Calculated properties

- AsBeRb (space group P6_3/mmc): r²SCAN+rVV10 hole effective mass in the heaviest direction 10.978 m₀, energy separation to the next band at the valence band maximum 0.00 eV, max(⟨m_e*⟩, ⟨m_h*⟩) 0.53 m₀, electron–hole directional contrast 6.7
- Br2Hg3Se2 (space group P-4m2): r²SCAN+rVV10 D_calc 7.11 g/cc, energy above the lowest-energy combination of other phases 100 meV/atom, cohesive energy 1.85 eV/atom; vs experiment: Br2Hg3Se2 (phase not stated): density 7.598 g/cm³ (single crystal)
- delafossite CuAlO2 (space group R-3m): r²SCAN m_e* 0.73 m₀
- O6TeW (space group R-3): r²SCAN D_calc 6.95 g/cc, energy above the lowest-energy combination of other phases 22 meV/atom, cohesive energy 5.01 eV/atom
- I2OSr2 (space group Ibam): r²SCAN+rVV10 volume 31.2 Å³ per atom; vs experiment: volume 31.09 Å³/atom (173 K, diffraction)
- Bi2BrI (space group C2/m): r²SCAN+D4 electron density-of-states effective mass 0.33 m₀, minimum interband spacing to the next-higher band over near-edge electron states 0.41 eV, m*_e along the lightest axis 0.12 m₀, heaviest principal electron mass 1.54 m₀, splitting between the lowest and next conduction bands at the conduction band minimum 0.74 eV, density of states effective mass of holes m_dh 1.18 m₀
- cesium lead trifluoride (CsPbF3) (space group R3c): HSE06 calculated minimum direct band gap 4.78 eV
- Ge3PbSe4 (space group Pm): r²SCAN electron density-of-states effective mass 0.79 m₀, m*_e along the lightest axis 0.10 m₀, heaviest principal electron mass 1.16 m₀, splitting between the lowest and next conduction bands at the conduction band minimum 1.69 eV, density of states effective mass of holes m_dh 1.57 m₀, minimum eigenvalue of the hole effective-mass tensor 0.40 m₀
- Pb3Rh3Sn4 (space group Im-3m): r²SCAN ΔH_f -0.27 eV/atom
- B2BeTa2 (space group P4/mbm): r²SCAN D_calc 12.04 g/cc, cohesive energy 6.97 eV/atom, density of states at the Fermi level 0.38 per eV per atom
- Cl4Na2Sn (space group Cmmm): r²SCAN+rVV10 ΔH_f -1.70 eV/atom
- CsF2O2Ta (space group P-62m): r²SCAN magnetic moment per atom 0.00 μ_B/atom
- SrCdSn2O6 (space group R3): HSE06 ΔH_f -1.82 eV/atom
- BaTeI (space group P21/c): r²SCAN+rVV10 with independent particles and HSE06's gap, at long wavelengths long-wavelength birefringence in the independent-particle approximation 0.961, zero-frequency IPA refractive index n(0) 2.85
- gallium(II) selenide (GaSe) (space group P-3m1): r²SCAN+rVV10 magnetic moment per atom 0.00 μ_B/atom
- Mg3Pd (space group P63/mmc): r²SCAN D_calc 3.84 g/cc, energy above the lowest-energy combination of other phases 26 meV/atom, cohesive energy 2.70 eV/atom, density of states at the Fermi level 0.46 per eV per atom
- Ac2MgO10Si3 (space group P-1): HSE06 calculated energy gap 6.20 eV
- BeF4KLi (space group R3): r²SCAN+rVV10 magnetic moment per atom 0.00 μ_B/atom
- B8O14PbSr (space group Pm): r²SCAN volume 8.5 Å³ per atom
- antimony(III) oxyfluoride (SbOF) (space group P2_12_12_1): r²SCAN+rVV10 orientation-averaged dn/dp 45.06 10⁻³ per GPa, maximum stress-optic coefficient 21.9 per TPa, maximum M_2 (longitudinal acoustic mode) 60.8 10⁻¹⁵ s³/kg, maximum Brillouin figure of merit n⁷p²/(ρv) 720.6 10⁻⁹ m² s/kg
- AsN2SbTh2 (space group P-4m2): r²SCAN+rVV10 D_calc 8.61 g/cc, energy above the lowest-energy combination of other phases -1 meV/atom, cohesive energy 6.22 eV/atom, density of states at the Fermi level 0.14 per eV per atom
- In2N2Sc3Zr (space group P3m1): GGA-PBEsol ω_log 23.7 meV, electron–phonon coupling constant times mean square phonon energy 332 meV²
- BaPtSi3 (space group I4mm): phonons alone in r²SCAN, at 300 K r2SCAN electron mean free path at 300 K 6.9 nm
- Ge4Li3Mg4 (space group P-43m): r²SCAN ΔH_f -0.06 eV/atom